First-principles data

HSE06@PBE predicts that the (11-20) surface of Al2O3 (space group R3m) (6.0 Å film) has a calculated electronic band gap of 5.82 eV. In the lab, bulk Al2O3 (hR10, R-3c) shows a band gap of 8.7 eV (ceramic, >99% purity).
PBE0@PBE predicts that the (110) face of c-boron nitride (t$_{film}$ = 9.0 Å) has a calculated electronic band gap of 4.47 eV. Experiment gives bulk BN (cubic, F-43m) a band gap of 6.0 eV (uncertainty 0.5 eV, X-ray emission spectra).
DFT-LDA predicts that the (010) face of ordered Mg$_{0.25}$Zn$_{0.75}$O (space group Cm) (t$_{film}$ = 4.9 Å) has a calculated electronic band gap of 2.06 eV. As measured, Mg0.25Zn0.75O (alloy, P63mc) has a band gap of 3.83 eV (film, optical absorption).
GGA-PBEsol predicts that a (10$\bar{1}$0)-oriented film of germanium(II) telluride (film thickness ~7 Å) (remark: doubtful: the gap is so narrow that the bands may be crossed or inverted) has a calculated electronic band gap of 0.11 eV.
GGA-PBE predicts that the (11$\bar{2}$0) face of ordered Ga$_{0.5}$Al$_{0.5}$N (space group R3m) (t$_{film}$ = 4.7 Å) has a calculated electronic band gap of 1.43 eV.
HSE06@PBE predicts that the (10$\bar{1}$0) face of NaLi$_2$H$_3$ (space group P$\bar{3}$m1) (t$_{film}$ = 5.3 Å) has a calculated electronic band gap of 3.56 eV.
GGA-PBEsol predicts that aluminum orthoniobate (space group I$\bar{4}$m2) has a calculated electronic band gap of 1.75 eV.
optB86b-vdW predicts that a nanosheet of Mo$_3$S$_4$SeTe (space group Cm) (3-layer-thick film) has a calculated electronic band gap of 0.49 eV.
HSE06@PBE predicts that the (010) face of γ-YPS (space group P2$_1$/c) (t$_{film}$ = 10.8 Å) has a calculated electronic band gap of 5.84 eV.
DFT-LDA predicts that a sheet of In2SeS (space group P-3m1) (2 layers) has a calculated electronic band gap of 1.03 eV.
PBE+D3 gives Bi$_3$SbTe$_6$ (space group Pm) (remark: doubtful: the gap is so narrow that the bands may be crossed or inverted) a calculated electronic band gap of 0.05 eV.
HSE06@PBE predicts that a nanosheet of Bi$_4$Sb$_4$Se$_7$STe$_4$ has a calculated electronic band gap of 1.42 eV.
PBE0@PBE predicts that PbCd$_4$S$_5$ (space group C2/m) has a calculated electronic band gap of 1.90 eV.
DFT-LDA gives the (100) surface of CoNiSi4 (space group C2/m) (12.4 Å film) a calculated electronic band gap of 0.00 eV.
rSCAN predicts that a nanosheet of NbSTe (space group R3m) (3-layer-thick film) has a calculated electronic band gap of 0.00 eV.
PBE+D3(BJ) predicts that a nanosheet of SbAsP$_2$ (space group P1) (1L) has a calculated electronic band gap of 0.53 eV.
HSE06@PBE predicts that the (001) surface of rock-salt AgCl (space group Fm-3m) (8.2 Å film) has a calculated electronic band gap of 2.56 eV. As measured, bulk AgCl (rock-salt, Fm-3m) has a band gap of 3.2 eV (300 K, indirect).
HSE06@PBE gives a nanosheet of indium(II) sulfide (space group R3m) (4-layer-thick film) a calculated electronic band gap of 1.68 eV. In the lab, bulk InS (β, orthorhombic, Pnnm) shows a band gap of 2.07 eV (indirect).
HSE06@PBE gives the (110) face of lithium aluminum tetrafluoride (space group P$\bar{4}$3m) (t$_{film}$ = 11.7 Å) a calculated electronic band gap of 8.85 eV.
GGA-PBEsol predicts that the (100) surface of W2Co2BAs (space group Pmn21) (6.8 Å film) has a calculated electronic band gap of 0.00 eV.
HSEsol predicts that Li$_2$BaMgAs$_2$O$_8$ (space group P$\bar{3}$) has a calculated electronic band gap of 5.68 eV.
HSEsol gives Al$_2$Ga$_2$SbAs$_3$ (space group Cmm2) a calculated electronic band gap of 1.00 eV.
r²SCAN predicts that the (010) surface of MnP-type CrP (space group Pnma) (4.5 Å film) (remark: doubtful) has a calculated electronic band gap of 0.00 eV.
HSE06@PBE gives a nanosheet of Bi$_2$Te$_2$Se (space group R3m) (2-layer-thick film) a calculated electronic band gap of 0.90 eV. Measurements on bulk Bi2Te2Se (R-3m) find a band gap of 0.3 eV.